DFT results

1. Sr$_{2}$Ca$_{4}$La(11-20) slab in P3m1, film 3.9 angstroms in thickness: PBEsol electronic density of states near the Fermi level (within about 0.2 eV) 1.774 states/eV per atom
2. alpha-Cu3V2O8 in P-1: r2SCAN0 calculated widest band gap in the vicinity of the Fermi level 4.200 eV, calculated energy separation between the highest filled and lowest empty states 4.200 eV, largest local magnetic moment (spin contribution) 0.784 μB [observed: band gap 2.18 eV (powder, diffuse reflectance)]
3. orthorhombic FeNiO4Sn in Imma, Bi-for-Fe substitution, 1 out of 4: r2SCAN+rVV10 spin polarization near the Fermi level -12.15 %, total magnetic moment per cell 4.654 μB, largest local magnetic moment (spin contribution) 3.377 μB
4. Re4Al11 in P-1, neutral Al vacancy (site 4 of 6), 30-atom cell, Re-rich: TM (remark: doubtful: it includes the strain energy of another functional's geometry) formation energy 2.44 eV
5. KTcO3 in P21/m: SevenNet-l3i5 (machine-learned potential) volume 21.5 Å^3/atom
6. Cs$_{3}$InF$_{4}$ in R3m: HSE06 volume 27.3 Å^3/atom
7. Hf$_{3}$AuCu$_{2}$Zn$_{3}$ in P31m, Ta dopant on a Hf site (Ta$_{\mathrm{Hf}}$), sublattice concentration 1/9: r2SCAN electronic density of states near the Fermi level (within about 0.4 eV) 0.519 states/eV per atom
8. LaHI$_{2}$, neutral vacant La site (Va$_{\mathrm{La}}$) in a sheet, 64 atoms/cell: r2SCAN+D3(BJ)-ATM conduction band minimum below the vacuum level 5.38 eV